formula; symmetry; system; functional; remark; result; expt.
tetragonal Eu1 Ge3 Rh1(101) slab; I4mm; Ge-terminated, with Ge and Rh beneath and, on the other side, Eu-terminated, with Ge beneath; DFT-r2SCAN; -; "mean E_surf 1.11 J/m2; tensile surface stress averaged over both faces and all in-plane directions 1.2 N/m"; -
Bi6ZnO7(PO4)2; C2; F on O's site, site 4c at 0.07 0.91 0.71, in the growth that favours it most; r2SCAN with HSE06 band edges; -; "formation energy (charge +1, Fermi level at VBM) -2.47 eV; formation energy (charge -1, Fermi level at VBM) 4.86 eV"; -
rhombohedral Ge2 Se1 Te1(0001) slab; R-3m; terminated by a half-occupied layer of Ge, with Te beneath, from the bulk band edges; DFT-HSE06; -; VBM depth below vacuum 4.33 eV; -
orthorhombic MgGeN2; Pna21; V(Mg) migration, ion charge: 2, path: the easiest; HSE06 on a learned potential's paths; -; migration barrier Em 0.87 eV; -
BaNi2P2; I4/mmm; (001) surface, ending in half a plane of Ba over P; DFT-r2SCAN; -; Δz of surface Ba (positive away from the slab center) -0.35 Å; -
hexagonal Cu1 La1 Si1(10-12) slab; P63/mmc; CuSi-terminated, with 2 La beneath; DFT-r2SCAN; -; mean tensile surface stress (τ11 + τ22)/2 0.7 N/m; -
4H-SiC; -; Sc–As complex (Sc(Si)–As(Si)); DFT-HSE06; -; "Eb (As(Si)^1+ + Sc(Si)^0 ⇌ (As(Si)–Sc(Si))^1+, positive if bound) 0.12 eV; Eb (As(Si)^1+ + Sc(Si)^1- ⇌ (As(Si)–Sc(Si))^0, positive if bound) 0.39 eV"; -
type-II clathrate Ge; Fd-3m; (111) surface, ending in 6 Ge over 3 Ge, from the bulk band edges; DFT-r2SCAN; -; VBM depth below vacuum 5.33 eV; Ge (phase not stated): ionisation energy = 4.8 eV (single crystal, (111) face, photoelectric threshold, freshly vacuum-cleaved, p-type, photoemission)
2H-MoS2; P63/mmc; Cl on S's site next to a vacancy of Mo; DFT-HSE06; Cl_S–v_Mo(-3) may not be converged; total magnetization for charge state q = -3 0 μB; -
NiAs-type MgTe; P63/mmc; interstitial Li; DFT-HSE06; -; "trap level Et − Ev (1+/0) 1.50 eV; trap depth Ec − Et (1+/0) 0.01 eV"; -
cubic Ni1 Sc1(110) slab; Pm-3m; Ni1 Sc1-terminated, with Ni1 Sc1 beneath; DFT-r2SCAN; -; "Δz of surface Ni (positive away from the slab center) -0.27 Å; Δz of surface Sc (positive away from the slab center) 0.04 Å"; -
double perovskite Sr2DyNbO6; -; vacancy on the Nb sublattice; DD-RSH-CAM; 4f levels left out; "trap level Et − Ev (1-/3-) 3.18 eV; trap depth Ec − Et (1-/3-) 2.98 eV; trap level Et − Ev (3-/5-) 3.22 eV; trap depth Ec − Et (3-/5-) 2.94 eV"; -
triclinic Nb2 S9; P-1; H in an interstitial position; r2SCAN+rVV10 with HSE06 band edges; -; "0–0 transition energy for electron capture starting from charge state 0 1.34 eV; lattice relaxation energy for electron capture by the 0 charge state 0.19 eV; mean phonon energy ħω for electron capture at q = 0 34 meV; S (Huang–Rhys, lower bound) for e⁻ capture at q = 0 5.7; classical nonradiative multiphonon (NMP) barrier for electron capture in charge state 0 1.70 eV; luminescence peak if a centre of charge 0 captures an electron radiatively 1.14 eV"; -
monoclinic B1 Rb1 Se3; P21/c; As incorporated on the Se sublattice, Wyckoff site 4e at 0.44, 0.68, 0.68, growth conditions giving the lowest defect formation energy; r2SCAN+rVV10 with HSE06 band edges; -; formation energy ΔEf with the Fermi level at the center of the bandgap 0.55 eV; -
2H-WS2; -; O–N complex (O(S)–N(S)); DFT-HSE06; -; total magnetization for charge state q = -1 0 μB; -
ScGa7N8; Cm; C on N's site, site 2a at 0.69 0 0.0; DFT-HSE06; further charges may be stable; emission FWHM at 300 K for electron capture in charge state 0 0.48 eV; -
tau-Co20Al3B6(110) slab; -; Co-terminated, with 4 Co beneath and, on the other side, Co6Al3B2-terminated, with Co beneath; DFT-r2SCAN; -; "mean E_surf 2.53 J/m2; tensile surface stress averaged over both faces and all in-plane directions 1.9 N/m"; -
orthorhombic P1 Sb1 Sr3(010) slab; Pnma; terminated by a half-occupied layer of SrSb, with Sr beneath, from the bulk band edges; DFT-HSE06; -; electron affinity 2.30 eV; -
PuI4; P-1; -; DFT-HSE06; -; calculated Eg (monolayer) 0.50 eV; -
fcc Rh; Fm-3m; diffusion of Rh-site Mo via Rh vacancies; DFT-r2SCAN; -; "E_mig for 3D diffusion 2.02 eV; energy of the highest-lying transition state in which the impurity atom moves 2.02 eV; diffusion activation energy 3.89 eV; single-vacancy formation energy 1.81 eV; Eb(sol–vac) (attraction positive) -0.06 eV"; -
tetragonal As4 Be1 Ge2 Zn1; I-4; Li incorporated on the Be sublattice, growth conditions giving the lowest defect formation energy; r2SCAN with HSE06 band edges; -; "formation energy (charge 0, Fermi level at VBM) 0.90 eV; formation energy (charge -1, Fermi level at VBM) 0.92 eV"; -
6R-TaS2(0001) slab; -; S-terminated, with Ta, S and S beneath; r2SCAN+rVV10; -; WF 5.20 eV; TaS2 (P63/mmc): work function = 5.6 eV
orthorhombic Ce3 Tl5(110) slab; Cmcm; terminated by 2 Tl, with 2 Ce beneath; DFT-r2SCAN; -; WF 3.47 eV; -
rhombohedral As4 Ga4 Hg1 Se1; R3m; -; r2SCAN+rVV10 with HSE06 band edges; -; "p-type doping limit above the VBM 0.53 eV; n-type Fermi-level limit below the conduction band edge 0.06 eV"; -
orthorhombic Ca1 Cu1 O2; Cmmm; -; DFT-r2SCAN; -; formation energy from the elements -1.96 eV atom⁻¹; -
CoNi5; P4/mmm; (100) surface, ending in half a plane of CoNi2 over 3 Ni; DFT-r2SCAN; -; mean tensile surface stress (τ11 + τ22)/2 2.1 N/m; -
ferrite (Fe); -; (110) slab, Fe-terminated, with Fe beneath; DFT-r2SCAN; -; E_surf 2.52 J/m2; Fe (α (bcc), Im-3m): mean surface energy = 2.2 J/m²
monoclinic Al7 Ga1 N8; Cm; vacancy on the N sublattice, 4b site (0.15, 0.25, 0.17); DD-RSH-CAM; -; "trap level Et − Ev (0/1-) 5.12 eV; trap depth Ec − Et (0/1-) 0.93 eV; trap level Et − Ev (1-/2-) 5.80 eV; trap depth Ec − Et (1-/2-) 0.25 eV"; -
CuHg2GaS4; I-4; (102) surface, ending in S over CuHg2GaS2; DFT-r2SCAN; -; "mean E_surf 0.39 J/m2; tensile surface stress averaged over both faces and all in-plane directions 0.2 N/m"; -
Cu0.75Ag0.25GaTe2; I-42d; random alloy; r2SCAN+rVV10; -; "mixing energy 4.7 meV atom⁻¹; solid-solution interaction parameter W 0.100 eV per shared site; ρ_calc 5.99 g/cm^3; V/V_Vegard − 1 0.0 %"; -
cubic Cu2 O1; Pn-3m; Na–Na complex (Na(Cu)–Na(Cu)); DFT-HSE06; -; total magnetization for charge state q = 0 0 μB; -
romarchite (SnO); -; isolated As solute atom; r2SCAN+rVV10; it replaces Sn; "enthalpy of solution at saturation 2.35 eV; volume change of the host lattice -8.8 Å³ per solute atom; strongest solute–vacancy binding energy among neighboring sites 0.99 eV"; -